Computed values

Q: What does PET-MAD-S 1.6 (machine-learned potential) give for NaGaTe2 (space group I-42d)?
A: The highest Γ-point phonon frequency of the simulation cell is 211.1 1/cm.

Task: estimate the HSE06@PBE result for the (001) surface of BiAlO3 (space group C2/m) (13.5 Å film).
Answer: electron affinity 3.35 eV

Q: What does PBE+D3(BJ) give for HfSiTe4 (space group Cmc21)?
A: The E_f is -0.44 eV/atom.

Task: estimate the GGA-PBEsol result for a (010)-oriented ordered Sn0.2Ge0.8Te surface (space group #8) (thickness t = 6.3 Å) (remark: doubtful: the cell's symmetry or starting geometry may have kept it from a lower structure).
Answer: electron affinity 4.34 eV

Q: What does GGA-PBE give for a thin (110)-oriented layer of InSb (about 9 Å thick, with nitrogen in place of the outermost antimony)?
A: The average nearest-neighbor distance ⟨d_NN⟩ is 2.405 Å, the separation of the outermost nuclei along the surface normal is 5.441 Å and the minimum distance d_min from a substitution site to any atom in the rest of the slab is 2.142 Å.

Q: What does LDA give for A-type O3Y2 (remark: doubtful: it includes the strain energy of another functional's geometry)?
A: The E_f is -3.93 eV/atom.
Experiment gives O3Y2 (Ia-3) a formation enthalpy of -1905.3 kJ/mol (298 K).

Q: What does GGA-PBE give for Hf2O8SnTi (space group #3)?
A: The bulk modulus B is 171 GPa.

Q: What does PET-OMat-S+D3(BJ) (machine-learned potential) give for AlAs3GaIn (space group #6)?
A: The Debye temperature (elastic) is 293.1 K.

Task: estimate the GGA-PBE result for In4GaSb5 (space group Cm) (remark: doubtful).
Answer: arithmetic mean of the Voigt and Reuss shear moduli 18.51 GPa, isotropic Young's modulus in the Voigt–Reuss–Hill (VRH) scheme 47.76 GPa, VRH Poisson's ratio 0.290, empirical Vickers hardness estimate 2.795 GPa, polycrystalline longitudinal elastic wave velocity v_l 3.413 km s⁻¹ and shear sound speed (polycrystalline) 1.856 km s⁻¹

Q: What does r²SCAN give for ordered Si1.5Sn0.5C (space group #156)?
A: The E_f is 0.53 eV/atom.

Task: estimate the optB86b-vdW result for a 2D sheet of BiSbSnTe4 (space group #166) (number of layers: 1).
Answer: electron affinity 4.40 eV

Q: What does GGA-PBEsol give for a (100)-oriented ordered Hf0.5Ti0.5O2 surface (space group #113) (thickness t = 9.4 Å)?
A: The average nearest-neighbor distance ⟨d_NN⟩ is 1.888 Å, the height difference between the highest and lowest nuclei in the film is 9.109 Å and the shortest interatomic distance is 1.805 Å.

Q: What does PBE0@PBE give for a neutral Te vacancy (site 2 of 4) in MgCd3Te4 (space group P3m1) (32-atom cell)?
A: The calculated maximum gap around the Fermi energy is 2.110 eV and the calculated gap between the highest occupied and lowest unoccupied levels is 2.110 eV.

Task: estimate the GGA-PBE result for bismuth on the lead site (Bi_Pb) in clausthalite (PbSe) (site fraction 1/16).
Answer: calculated maximum gap around the Fermi energy 0.297 eV and calculated gap between the highest occupied and lowest unoccupied levels 0.000 eV
When undoped PbSe (Fm-3m) is measured, the band gap is 0.26 eV (295 K, optical absorption edge).

Q: What does r²SCAN give for Al4AsP2Sb (space group #160)?
A: The cell length a is 4.027 Å and the c-axis length is 39.59 Å.

Task: estimate the PBE+D3 result for Al3As2GaSb2 (space group #6).
Answer: bulk modulus B 58 GPa

Task: estimate the LDA result for GaAlNP (space group Pmm2) (under -0.5% of biaxial strain in the (001) plane ({001} on the underlying tetragonal axes)) (remark: doubtful).
Answer: electronic DOS in a window of about ±0.4 eV centered on the Fermi energy 0.052 states/eV per atom

Q: What does GGA-PBEsol give for a (100)-oriented IrPtSi2 surface (space group #31) (thickness t = 5.3 Å)?
A: The work function is 4.93 eV.

Task: estimate the GGA-PBEsol result for the (10-10) surface of alpha-NiS (space group P63/mmc) (8.8 Å film).
Answer: work function 5.38 eV

Task: estimate the r2SCANh result for germanium on the aluminum site (Ge_Al) (4-fold site) in theta-Al2O3 (dopant: Ge, 12.5%).
Answer: calculated maximum gap around the Fermi energy 2.596 eV, calculated gap between the highest occupied and lowest unoccupied levels 1.153 eV, cell spin magnetic moment 1 μ_B and highest spin moment of any atom 0.175 μ_B
Experiment gives undoped Al2O3 (θ, C2/m) a band gap of 7.4 eV.

Q: What does GGA-PBE give for O2SeY2 (space group #139)?
A: The highest Γ-point phonon frequency of the simulation cell is 607.2 1/cm.

Task: estimate the MS2 result for a (110)-oriented B2 CoGa surface (space group #221) (thickness t = 10.2 Å).
Answer: calculated band-gap energy 0.00 eV

Q: What does r²SCAN give for a neutral missing aluminum atom (V_Al) in AlInO3 (space group #160) (supercell of 35 atoms)?
A: The calculated maximum gap around the Fermi energy is 2.037 eV and the calculated gap between the highest occupied and lowest unoccupied levels is 0.491 eV.

Q: What does PET-OMAD-S (machine-learned potential) give for a (010)-oriented Cd3S2Se3Zn2 surface (space group #8) (thickness t = 4.2 Å)?
A: The γ_surf is 0.32 J m⁻².